Computed values

Task: estimate the DFT-PBEsol result for cubic SnTi$_{3}$ [Pm$\bar{3}$m] (+1.6% biaxial strain in the (001) plane, other dimensions held).
Answer: lowest Γ-point phonon frequency excluding acoustic modes (imaginary reported as negative) 151.8 1/cm

Q: What does DFT-PBEsol give for rhombohedral CuHgSTe [R3m]?
A: The formation energy per atom is -0.07 eV/atom.

Q: What does r2SCAN+D3(BJ) give for cinnabar (HgS) [P3$_{2}$21] (+3% biaxial strain in the (0001) plane, other dimensions held) (remark: without LO-TO splitting)?
A: The highest phonon wavenumber at q = 0 (without LO–TO splitting) is 345 1/cm.
In experiments on unstrained HgS (P3121), the highest zone-centre phonon is 342 cm⁻¹ (Raman and infrared spectroscopy).

Q: What does PET-MAD-S 1.6 (machine-learned potential) give for HfIr [P4/mmm]?
A: The lowest Γ-point phonon frequency excluding acoustic modes (imaginary reported as negative) is 109.1 1/cm.

Task: estimate the DFT-PBEsol result for Ta2WMoC2 [Pm].
Answer: isotropic aggregate V$_{P}$ 5.965 km s⁻¹, polycrystalline shear wave velocity 3.387 km s⁻¹ and Debye temperature from elastic constants 477.9 K

Task: estimate the PET-OMat-S (machine-learned potential) result for orthorhombic Ca$_{2}$CuGaRh [Imm2].
Answer: Hill shear modulus 28.93 GPa, isotropic Young's modulus in the Voigt–Reuss–Hill (VRH) scheme 74.79 GPa, ν (Hill average) 0.293, isotropic aggregate V$_{P}$ 4.433 km s⁻¹, polycrystalline shear wave velocity 2.400 km s⁻¹ and Debye temperature from elastic constants 289.4 K

Task: estimate the DFT-PBEsol result for monoclinic InLuO$_{8}$Sb$_{2}$ [Cm] (remark: without LO-TO splitting).
Answer: highest phonon wavenumber at q = 0 (without LO–TO splitting) 843 1/cm

Task: estimate the GFN1-xTB (tight binding) result for rutile-type O$_{2}$Ru (+3.6% shear strain between [110] and [001]).
Answer: ΔE vs. the undeformed cell 3.186 meV per atom and shear stress component 2.665 GPa

Q: What does DFT (LDA) give for SnSe2 [Pbcn] (remark: without LO-TO splitting)?
A: The highest phonon wavenumber at q = 0 (without LO–TO splitting) is 209 1/cm.

Q: What does PBEsol+DMFT give for rhombohedral Ba$_{2}$S$_{6}$SnTi [R$\bar{3}$]?
A: The computed energy gap is 0.64 eV.

Q: What does MACE-MPA-0 (machine-learned potential) give for orthorhombic GaHfTa [Ima2]?
A: The bulk modulus is 160 GPa.

Task: estimate the DFT (r2SCAN) result for In2AlP3 [P-3m1] (-3% biaxial strain in the (0001) plane).
Answer: density of states within about 0.2 eV of the Fermi energy 0.433 states/eV per atom, orientationally averaged unscreened plasma frequency 5.262 eV, free-carrier plasma energy in the ab plane 5.381 eV, intraband plasma energy for polarisation parallel to the c axis 5.015 eV, orientation-averaged ρλ product 13.33 10⁻¹⁶ Ω m² and product of resistivity and electron mean free path in the ab plane 12.33 10⁻¹⁶ Ω m²

Q: What does BLYP give for tetragonal Hf$_{4}$HgPd [P4/mmm]?
A: The single-crystal elastic constant C33 is 120.4 GPa, the single-crystal elastic constant C44 is 56.64 GPa, the ν (Hill average) is 0.339, the isotropic aggregate V$_{P}$ is 3.501 km s⁻¹, the polycrystalline shear wave velocity is 1.727 km s⁻¹ and the Debye temperature from elastic constants is 207.1 K.

Q: What does DFT (r2SCAN) give for monoclinic C$_{2}$N$_{3}$Nb$_{6}$O [Cm] (-2.4% biaxial strain in the (001) plane)?
A: The longest C bond length in the first coordination shell is 2.173 angstrom and the ε$_{⊥}$ (normal to the (001) plane) is 1.816 %.

Task: estimate the hybrid DFT (HSE06) result for tetragonal BaGa$_{2}$Sn$_{2}$Sr [P4mm] (on the lattice of BaSrGa2Al2).
Answer: density of states within about 0.2 eV of the Fermi energy 0.577 states/eV per atom

Q: What does hybrid DFT (HSE06) give for rhombohedral BaO$_{8}$S$_{2}$Sr [R$\bar{3}$] (at 10 GPa) (remark: without LO-TO splitting)?
A: The highest phonon wavenumber at q = 0 (without LO–TO splitting) is 1221 1/cm.